{"compound": "Rb4PoO", "space_group": "Cmcm", "method": "HSE06 hybrid DFT", "calculated bandgap energy [eV]": 1.81}
{"compound": "C₉H₁₅NO₇", "space_group": "P2₁, monoclinic", "method": "HSE06 hybrid DFT", "calculated bandgap energy [eV]": 4.73}
{"compound": "ordered CaPd₂Sn₁.₅Ge₀.₅", "space_group": "P-4m2, tetragonal", "method": "r2SCAN meta-GGA", "calculated bandgap energy [eV]": 0.00}
{"compound": "RbTlI₂", "space_group": "R-3m, rhombohedral", "method": "HSE06 hybrid DFT", "calculated bandgap energy [eV]": 3.83}
{"compound": "Mg₂AlSbO₆", "space_group": "R3, rhombohedral", "method": "GW (G₀W₀@r2SCAN)", "calculated bandgap energy [eV]": 6.31}
{"compound": "PtCu₂Au", "space_group": "P4/mmm, tetragonal", "method": "r2SCAN meta-GGA", "calculated bandgap energy [eV]": 0.00}
{"compound": "C₁₇H₁₂F₁₂N₁₂", "space_group": "I-4, tetragonal", "method": "HSE06 hybrid DFT", "calculated bandgap energy [eV]": 6.28}
{"compound": "K2NiPuO6", "space_group": "I4/mmm", "method": "r2SCAN+U", "calculated bandgap energy [eV]": 0.14}
{"compound": "CaCu2Zn4", "space_group": "I4/mmm", "method": "r2SCAN meta-GGA", "calculated bandgap energy [eV]": 0.00}
{"compound": "CoAuO₂", "space_group": "P6₃/mmc, hexagonal", "method": "HSE06 hybrid DFT", "calculated bandgap energy [eV]": 1.42}
{"compound": "KAgCO₃", "space_group": "Ibca, orthorhombic", "method": "HSE06 hybrid DFT", "calculated bandgap energy [eV]": 3.79}
{"compound": "Ga₅P₃Se₃", "space_group": "Pmm2, orthorhombic", "method": "HSE06 hybrid DFT", "calculated bandgap energy [eV]": 1.59}
{"compound": "C₁₄H₁₂N₄", "space_group": "P-1, triclinic", "method": "r2SCAN+rVV10", "calculated bandgap energy [eV]": 2.78}
{"compound": "Rb2LiTiCl6", "space_group": "C2/m", "method": "HSE06 hybrid DFT", "calculated bandgap energy [eV]": 2.74}
{"compound": "PdPt₃Te₈", "space_group": "C2/m, monoclinic", "method": "HSE06 hybrid DFT", "calculated bandgap energy [eV]": 0.00}
{"compound": "LaAl2Ge2", "space_group": "P-3m1", "method": "r2SCAN meta-GGA", "calculated bandgap energy [eV]": 0.00, "experiment": "band gap 0 eV (a metal, no gap)"}
{"compound": "Cu(O₂)F₃", "space_group": "P2/m, monoclinic", "method": "HSE06 hybrid DFT", "calculated bandgap energy [eV]": 0.87}
{"compound": "LiGa₃I₄", "space_group": "I4/mmm, tetragonal", "method": "HSE06 hybrid DFT", "calculated bandgap energy [eV]": 1.65}
{"compound": "Li2InGaS4", "space_group": "I-4", "method": "HSE06 hybrid DFT", "calculated bandgap energy [eV]": 3.68}
{"compound": "RbH₂PO₄", "space_group": "I-42d, tetragonal", "method": "HSE06 hybrid DFT", "calculated bandgap energy [eV]": 7.33}
{"compound": "NpHO", "space_group": "R-3m, rhombohedral", "method": "r2SCAN meta-GGA", "calculated bandgap energy [eV]": 0.91}
{"compound": "C₃₀H₂₂N₂O₂S₄", "space_group": "P-1, triclinic", "method": "r2SCAN+rVV10", "calculated bandgap energy [eV]": 0.77}
{"compound": "KAsO₃", "space_group": "P2₁2₁2₁, orthorhombic", "method": "HSE06 hybrid DFT", "calculated bandgap energy [eV]": 5.40}
{"compound": "MnPtRhO₆", "space_group": "P-31c, trigonal", "method": "HSE06 hybrid DFT", "calculated bandgap energy [eV]": 0.47}
{"compound": "LuRu₃O₉", "space_group": "P2₁/m, monoclinic", "method": "HSE06 hybrid DFT", "calculated bandgap energy [eV]": 1.44}
{"compound": "Ba₃PbTe₄", "space_group": "Pmmm, orthorhombic", "method": "HSE06 hybrid DFT", "calculated bandgap energy [eV]": 2.18}
{"compound": "Ag2Au6Sn", "space_group": "C2/m", "method": "r2SCAN meta-GGA", "calculated bandgap energy [eV]": 0.00}
{"compound": "Cs₄PbS₃", "space_group": "P2₁, monoclinic", "method": "r2SCAN+rVV10", "calculated bandgap energy [eV]": 2.34}
{"compound": "UScPo3", "space_group": "Cmcm", "method": "HSE06 hybrid DFT", "calculated bandgap energy [eV]": 0.00}
{"compound": "AcAmZr₂O₇", "space_group": "Imma, orthorhombic", "method": "HSE06 hybrid DFT", "calculated bandgap energy [eV]": 3.21}
{"compound": "LuTiO₃I", "space_group": "C2/m, monoclinic", "method": "HSE06 hybrid DFT", "calculated bandgap energy [eV]": 2.83}
{"compound": "Y₃Te₂", "space_group": "R-3m, rhombohedral", "method": "HSE06 hybrid DFT", "calculated bandgap energy [eV]": 0.00}